Within PBE, ZrTaCSi (R3m) (at 3 GPa) is found to have a unit-cell edge length a of 3.207 Å, a c of 20.03 Å, a density of 8.720 g/cm^3, an average nearest-neighbor distance of 2.346 Å, a shortest center-to-vertex distance in the C coordination polyhedron of 2.188 Å and a distance from carbon to the furthest atom in its first coordination sphere of 2.283 Å.
ordered Ge₁.₅Si₀.₅C (P3m1) was studied in r2SCAN, where its unit-cell edge length a equals 3.646 Å, its c equals 8.691 Å, its density equals 4.481 g/cm^3, its average nearest-neighbor distance equals 2.074 Å, its shortest center-to-vertex distance in the Si coordination polyhedron equals 2.308 Å and its distance from silicon to the furthest atom in its first coordination sphere equals 2.353 Å.
TiSi (Cmmm) (-0.8% uniaxial strain along [001]) was studied in PBE, where its unit-cell edge length a equals 3.654 Å, its lattice parameter b equals 4.249 Å, its c equals 3.772 Å, its density equals 4.308 g/cm^3, its average nearest-neighbor distance equals 2.626 Å and its shortest center-to-vertex distance in the Ti coordination polyhedron equals 2.626 Å. Experiment gives unstrained TiSi (Pnma) a density of 4.21 g/cm³ (X-ray).
Within PBE, titanium zirconium tantalum silicide (TiZr₂TaSi₄) (Pmm2) is found to have a unit-cell edge length a of 3.755 Å, a lattice parameter b of 7.602 Å, a c of 4.675 Å, a density of 6.515 g/cm^3, an average nearest-neighbor distance of 2.637 Å and a shortest center-to-vertex distance in the Si coordination polyhedron of 2.589 Å.
Within r2SCAN, titanium vanadium germanide (Ti₃V₂Ge₃) (P6₃/mcm) is found to have a unit-cell edge length a of 7.430 Å, a c of 5.032 Å, a density of 6.397 g/cm^3, an average nearest-neighbor distance of 2.552 Å, a shortest center-to-vertex distance in the V coordination polyhedron of 2.516 Å and a distance from vanadium to the furthest atom in its first coordination sphere of 2.609 Å.
NiSbSe4 (P2/m) (+2.25% biaxial strain in the (001) plane) was studied in PBEsol, where its unit-cell edge length a equals 5.248 Å, its lattice parameter b equals 3.807 Å, its c equals 6.387 Å, its density equals 6.458 g/cm^3, its average nearest-neighbor distance equals 2.494 Å and its shortest center-to-vertex distance in the Ni coordination polyhedron equals 2.440 Å.
AlB₃N₂P₂ (P3m1) (+1.2% equibiaxial strain in (0001)) was studied in r²SCAN+D3(BJ), where its unit-cell edge length a equals 2.635 Å, its c equals 14.75 Å, its density equals 2.796 g/cm^3, its average nearest-neighbor distance equals 1.850 Å, its shortest center-to-vertex distance in the P coordination polyhedron equals 2.016 Å and its distance from phosphorus to the furthest atom in its first coordination sphere equals 2.049 Å.
rock-salt zirconium mononitride was studied in PBEsol, where its unit-cell edge length a equals 4.552 Å, its density equals 7.410 g/cm^3, its average nearest-neighbor distance equals 2.276 Å, its shortest center-to-vertex distance in the N coordination polyhedron equals 2.276 Å and its distance from nitrogen to the furthest atom in its first coordination sphere equals 2.276 Å. When it is measured, a = 4.56 Å (NaCl type) and the density is 7.35 g/cm³ (fcc).
Ga3AlO6 (R3) (-0.75% uniaxial strain along [0001]) was studied in PBEsol, where its unit-cell edge length a equals 4.957 Å, its c equals 13.24 Å, its density equals 5.873 g/cm^3, its average nearest-neighbor distance equals 1.906 Å, its shortest center-to-vertex distance in the O coordination polyhedron equals 1.881 Å and its distance from oxygen to the furthest atom in its first coordination sphere equals 2.097 Å.
Within r2SCAN, tantalum titanium silicide (TaTi₃Si₄) (Pmmm) is found to have a unit-cell edge length a of 3.580 Å, a lattice parameter b of 4.377 Å, a c of 7.551 Å, a density of 6.133 g/cm^3, an average nearest-neighbor distance of 2.595 Å and a shortest center-to-vertex distance in the Ta coordination polyhedron of 2.624 Å.
Within PBEsol, 4H-copper is found to have a unit-cell edge length a of 2.526 Å, a c of 8.223 Å, a density of 9.290 g/cm^3 and an average nearest-neighbor distance of 2.520 Å. In experiments on Cu (cubic, Fm-3m), the density is 8.96 g/cm³ (298 K).
Within PBEsol, ZrSiC₂ (P6₃mc) (-1.2% equibiaxial strain in (0001)) is found to have a unit-cell edge length a of 3.246 Å, a c of 11.29 Å, a density of 4.620 g/cm^3, an average nearest-neighbor distance of 1.965 Å, a shortest center-to-vertex distance in the Si coordination polyhedron of 1.903 Å and a distance from silicon to the furthest atom in its first coordination sphere of 1.956 Å.
intermetallic SrIn₂ (P6₃/mmc) (+1% uniaxial deformation along [11̄00]) was studied in PBE, where its unit-cell edge length a equals 5.133 Å, its c equals 8.129 Å, its density equals 5.718 g/cm^3, its average nearest-neighbor distance equals 3.154 Å, its shortest center-to-vertex distance in the In coordination polyhedron equals 3.038 Å and its distance from indium to the furthest atom in its first coordination sphere equals 3.836 Å.
Within PBE, intermetallic Pd₂NiBi (Pmma) is found to have a unit-cell edge length a of 9.289 Å, a lattice parameter b of 5.845 Å and a c of 4.924 Å.
Within PBEsol, ScTaPd6 (P4/mmm) (-1.5% uniaxial strain along [110]) is found to have a unit-cell edge length a of 3.895 Å, a c of 7.916 Å, a density of 11.96 g/cm^3, an average nearest-neighbor distance of 2.731 Å, a shortest center-to-vertex distance in the Ta coordination polyhedron of 2.731 Å and a distance from tantalum to the furthest atom in its first coordination sphere of 2.777 Å.
Within PBEsol, strontium titanium manganese oxide (Sr₂TiMnO₆) (P4/mmm) (-1.2% uniaxial deformation along [110]) (remark: not the ground state) is found to have a unit-cell edge length a of 3.832 Å, a c of 7.656 Å, a density of 5.525 g/cm^3, an average nearest-neighbor distance of 2.053 Å, a shortest center-to-vertex distance in the Ti coordination polyhedron of 1.916 Å and a distance from titanium to the furthest atom in its first coordination sphere of 1.961 Å.
barium tin titanium oxide (Ba₂SnTiO₆) (Fm3̄m) was studied in PBEsol, where its unit-cell edge length a equals 8.117 Å, its density equals 6.673 g/cm^3, its average nearest-neighbor distance equals 2.166 Å, its shortest center-to-vertex distance in the Sn coordination polyhedron equals 2.082 Å and its distance from tin to the furthest atom in its first coordination sphere equals 2.082 Å.
Within PBEsol, barium europium titanium oxide (BaEuTi₂O₆) (P4/mmm) is found to have a unit-cell edge length a of 5.568 Å, a c of 3.918 Å, a density of 6.576 g/cm^3 and an average nearest-neighbor distance of 2.124 Å.
lanthanum copper aluminum oxide (LaCu₂AlO₄) (C2/m) (under 10 GPa pressure) was studied in PBEsol, where its unit-cell edge length a equals 11.21 Å, its lattice parameter b equals 3.124 Å, its c equals 5.831 Å, its density equals 5.851 g/cm^3, its average nearest-neighbor distance equals 1.863 Å and its shortest center-to-vertex distance in the Al coordination polyhedron equals 1.843 Å.
Zr3Al3C5 (P63/mmc) (at 6 GPa) was studied in r2SCAN, where its unit-cell edge length a equals 3.320 Å, its c equals 27.34 Å, its density equals 5.278 g/cm^3, its average nearest-neighbor distance equals 2.124 Å, its shortest center-to-vertex distance in the Zr coordination polyhedron equals 2.287 Å and its distance from zirconium to the furthest atom in its first coordination sphere equals 2.469 Å. In experiments on Zr3Al3C5 (P63/mmc) at ambient pressure, a = 3.347, c = 27.642 Å (powder, X-ray diffraction) and the density is 5.02 g/cm³ (ceramic).
CdI2-type tin(IV) selenide (-1.5% equibiaxial strain in (0001)) was studied in PBE+D3(BJ), where its unit-cell edge length a equals 3.784 Å, its c equals 6.105 Å, its density equals 6.069 g/cm^3, its average nearest-neighbor distance equals 2.716 Å, its shortest center-to-vertex distance in the Sn coordination polyhedron equals 2.716 Å and its distance from tin to the furthest atom in its first coordination sphere equals 2.716 Å. Measurements on unstrained SnSe2 (P-3m1) find a = 3.81, c = 6.14 Å (single crystal). Measurements on unstrained SnSe2 (trigonal, P-3m1) find a density of 6.01 g/cm³.
lead germanide (PbGe₇) (P3m1) (-2% uniaxial deformation along [0001]) was studied in PBE, where its unit-cell edge length a equals 4.186 Å, its c equals 13.58 Å, its density equals 5.768 g/cm^3, its average nearest-neighbor distance equals 2.514 Å, its shortest center-to-vertex distance in the Pb coordination polyhedron equals 2.661 Å and its distance from lead to the furthest atom in its first coordination sphere equals 2.717 Å.
Within PBE, ordered Al₀.₂₅Ga₀.₇₅Sb (P3m1) is found to have a unit-cell edge length a of 4.388 Å, a c of 14.44 Å, a density of 4.988 g/cm^3, an average nearest-neighbor distance of 2.691 Å, a shortest center-to-vertex distance in the Ga coordination polyhedron of 2.691 Å and a distance from gallium to the furthest atom in its first coordination sphere of 2.701 Å.
Within PBE, scandium nickel aluminum carbide (Sc₂Ni₄Al₃C₃) (Cmcm) is found to have a unit-cell edge length a of 9.182 Å, a lattice parameter b of 5.337 Å and a c of 11.91 Å.